LiFe<sub>2</sub>SbO<sub>6</sub> (Pmn2<sub>1</sub>, #31)
functional: r²SCAN+U
volume: 10.7 Å³ per atom

MgZrBr<sub>3</sub>Cl<sub>3</sub> (P-31m, #162)
functional: DFT-PBE
volume: 31.7 Å³ per atom

La5Sb2As2Te (P63/mmc)
functional: DFT (r2SCAN)
volume: 33.0 Å³ per atom

KMg2N2 (C2/m)
functional: DFT (r2SCAN)
volume: 15.3 Å³ per atom

Fe3Cr7O16 (Pm)
functional: r²SCAN+U
volume: 10.3 Å³ per atom

LiCaSb (P6<sub>3</sub>/mmc, #194)
functional: DFT (r2SCAN)
volume: 24.8 Å³ per atom

RbCuF4 (I4/mcm)
functional: DFT (r2SCAN)
volume: 14.4 Å³ per atom

ferroelectric caesium dihydrogen phosphate
functional: DFT (r2SCAN)
volume: 14.7 Å³ per atom
observed: volume = 14.64 Å³/atom (diffraction)

K<sub>3</sub>LaSb<sub>2</sub> (P2<sub>1</sub>/m, #11)
functional: DFT (r2SCAN)
volume: 39.3 Å³ per atom

CsCrON (Imma, #74)
functional: DFT-PBE
volume: 18.2 Å³ per atom

Ni<sub>2</sub>O<sub>3</sub>(ClO<sub>4</sub>) (P-3, #147)
functional: DFT (r2SCAN)
volume: 13.7 Å³ per atom

Er2O2(SO4) (I-42m)
functional: DFT (r2SCAN)
volume: 12.2 Å³ per atom

rubidium hexabromostannate(IV) (P4/mnc, #128)
functional: DFT-PBE
volume: 37.3 Å³ per atom

PdCrCl6 (C2)
functional: r²SCAN+U
volume: 24.2 Å³ per atom

Sr<sub>2</sub>GaOsO<sub>6</sub> (Cmmm, #65)
functional: DFT (r2SCAN)
volume: 12.0 Å³ per atom

UAsTe (P4/nmm)
functional: DFT (r2SCAN)
volume: 26.2 Å³ per atom
observed: volume = 25.36 Å³/atom (diffraction)

ScMn<sub>2</sub> (Cmcm, #63)
functional: DFT (r2SCAN)
volume: 16.7 Å³ per atom

Cu<sub>2</sub>(AsO<sub>4</sub>)F (C2/c, #15)
functional: DFT (r2SCAN)
volume: 12.2 Å³ per atom

Na<sub>3</sub>Ge<sub>2</sub>Br<sub>7</sub> (C2/m, #12)
functional: r²SCAN+rVV10
volume: 28.5 Å³ per atom

TaNiSi (P-62m)
functional: DFT-PBE
volume: 13.6 Å³ per atom

LuUCl8 (I-4)
functional: r²SCAN+U
volume: 24.6 Å³ per atom

GdScS3 (Pnma)
functional: DFT-PBE
volume: 21.7 Å³ per atom
observed: volume = 21.24 Å³/atom (diffraction)

Cr<sub>3</sub>TeBr<sub>7</sub> (P3m1, #156)
functional: DFT (r2SCAN)
volume: 28.4 Å³ per atom

lithium borofluoride (P3<sub>1</sub>, #144)
functional: DFT (r2SCAN)
volume: 14.9 Å³ per atom
observed: LiBF4 (P3121): volume = 12.67 Å³/atom (200 K, diffraction)